First-principles data

GaAlP$_{2}$ [R3m, #160] by DFT (LDA) => atomic volume 19.9 A^3/atom
ZrMn$_{4}$Si$_{2}$ [P4$_{2}$/mnm, #136] by DFT-PBE => atomic volume 12.9 A^3/atom
BaSrPb$_{2}$O$_{6}$ [P4/mmm, #123] by DFT-PBE (remark: doubtful) => D(E) averaged from about 0.2 eV below to about 0.2 eV above E$_{F}$ 0.100 states/eV per atom
NaSbTe$_{2}$ [R$\bar{3}$m, #166] by HSE06@PBE => theoretical energy band gap 1.18 eV; vs measured: NaSbTe2 (alloy, Fm-3m): band gap = 0.47 eV
In2PSb [P3m1] by PET-OMAD-S (machine-learned potential) => Hill-averaged shear modulus G$_{H}$ 21.60 GPa, VRH-averaged elastic modulus E 56.66 GPa, C11 81.83 GPa, C12 34.15 GPa, C13 31.81 GPa, C33 92.63 GPa
SiTeH$_{2}$ [P4/mmm, #123] by DFT-PBE => a-axis lattice constant 3.419 angstrom, unit cell dimension c 5.471 angstrom, density 4.095 g/cm³, average distance from each atom to its closest neighbor 1.966 angstrom
Pb$_{3}$ZrTi$_{2}$O$_{9}$ [Pmm2, #25], (001)-plane biaxial strain: +1% by hybrid DFT (HSE06) => theoretical minimum direct band gap 3.625 eV
Ga$_{3}$PBiSb [P3m1, #156] by PET-OMAD-S (machine-learned potential) (remark: without LO-TO splitting) => maximum zone-center phonon frequency (no LO-TO splitting) 323 cm-1
Mn$_{3}$FeNi$_{4}$ [P4/mmm, #123], (001)-plane biaxial strain: +1% by DFT-PBEsol => D(E) averaged from about 0.2 eV below to about 0.2 eV above E$_{F}$ 0.788 states/eV per atom, spin polarization P close to the Fermi level -55.44 %, largest local magnetic moment (spin contribution) 3.423 μB, E$_{strained}$ − E$_{unstrained}$ 0.558 meV atom⁻¹, ⟨σ$_{∥}$⟩ (tension positive) 0.643 GPa
Ge$_{3}$Si$_{3}$N$_{8}$ [R$\bar{3}$m, #166] by DFT-PBE => average electron effective mass 0.36 m_0
Mo$_{3}$Mn$_{3}$IrAu [Pm, #6] by DFT (LDA) => formation energy 0.03 eV atom⁻¹
Pb$_{3}$HfTi$_{2}$O$_{9}$ [P4/mmm, #123] by DFT-PBE => atomic volume 13.2 A^3/atom
Pd$_{2}$Ni$_{2}$SiGe$_{3}$ [Pm, #6] by DFT-PBEsol => atomic volume 14.3 A^3/atom
CrRbO$_{2}$ [R$\bar{3}$m, #166], at p = 10 GPa by vdW-DF-cx => magnetization M 0.73 μB per atom
InGaS2 [P-6m2] by DFT (LDA) => atomic volume 22.7 A^3/atom
Si$_{2}$CGe [R3m, #160], (0001)-plane biaxial strain: -1% by DFT-PBE => perpendicular strain ε$_{⊥}$ along the (0001) normal 0.723 %
Ta2TiVO8 [Imm2] by PET-OMat-S (machine-learned potential) => bulk modulus K 194 GPa
WTe$_{2}$, two-dimensional structure by SCAN => mean in-plane stiffness (2D Young's modulus) 94.96 N/m
Sn$_{2}$GeSeTe$_{2}$ [P$\bar{3}$m1, #164], (10$\bar{1}$0)-plane biaxial strain: -1% by DFT-PBE => atomic volume 28.7 A^3/atom
SnPt$_{2}$S$_{2}$Te$_{3}$Se, two-dimensional structure, uniaxial Δa/a$_{0}$ = -2.4%, with a the shortest lattice vector by vdW-DF-cx (remark: doubtful) => conduction band minimum below the vacuum level 4.29 eV
MoAsF [R3m, #160], uniaxial strain ε = +1.5% along [1$\bar{1}$00] by hybrid DFT (HSE06) => theoretical minimum direct band gap 2.151 eV
cubic perovskite SrIrO3 [Pm-3m] by DFT-PBEsol => atomic volume 12.4 A^3/atom
Sc$_{2}$GaAlSe$_{6}$ [R3, #146] by r2SCAN0 => theoretical minimum direct band gap 3.101 eV
AgAu$_{2}$In [F$\bar{4}$3m, #216] by WC (remark: doubtful: it includes the strain energy of another functional's geometry) => formation energy -0.11 eV atom⁻¹
In$_{3}$GaN$_{4}$ [P3m1, #156], (0001)-plane biaxial strain: +0.5% by GFN1-xTB (tight binding) => E$_{strained}$ − E$_{unstrained}$ 0.356 meV atom⁻¹, ⟨σ$_{∥}$⟩ (tension positive) 0.704 GPa
K$_{2}$TaNbO$_{6}$ [R3m, #160] by DFT-PBEsol => atomic volume 12.7 A^3/atom
Cu$_{2}$InAlO$_{4}$ [P$\bar{3}$m1, #164], uniaxial strain ε = +3.6% along [1$\bar{1}$00] by DFT-PBE => theoretical energy band gap 0.59 eV
Hg$_{4}$SeTe$_{3}$ [P$\bar{4}$m2, #115] by DFT (r2SCAN) => C44 18.59 GPa, Poisson's ratio (Voigt–Reuss–Hill average) 0.361, polycrystalline longitudinal sound velocity 2.783 km/s, transverse sound velocity v$_{t}$ of the polycrystalline aggregate 1.297 km/s, Debye temperature from elastic wave velocities 134.2 K
Pt$_{6}$Si$_{2}$Ge [P$\bar{6}$, #174] by PET-OMat-S (machine-learned potential) => lowest zone-centre optic mode frequency (negative when imaginary) -29.27 cm-1
W$_{2}$SeTe$_{3}$ [P3m1, #156], +3.6% equibiaxial strain in (0001), other strain components zero by rVV10 => average distance from each atom to its closest neighbor 2.736 angstrom, shortest Se–X distance (X in the first shell) 2.640 angstrom, maximum first-shell Se–neighbour separation r$_{max}$ 2.640 angstrom
Li$_{8}$GeO$_{6}$ [P6$_{3}$cm, #185], +1% axial strain along [1$\bar{1}$00] at fixed cross-section by PET-OMat-S (machine-learned potential) => E$_{strained}$ − E$_{unstrained}$ 0.406 meV atom⁻¹, uniaxial stress σ (positive in tension) 1.346 GPa
PdNi$_{7}$Ge$_{4}$Si$_{4}$ [Pm, #6], (001)-plane biaxial strain: +1.5% by MACE-MPA-0 (machine-learned potential) => E$_{strained}$ − E$_{unstrained}$ 2.881 meV atom⁻¹, ⟨σ$_{∥}$⟩ (tension positive) 2.297 GPa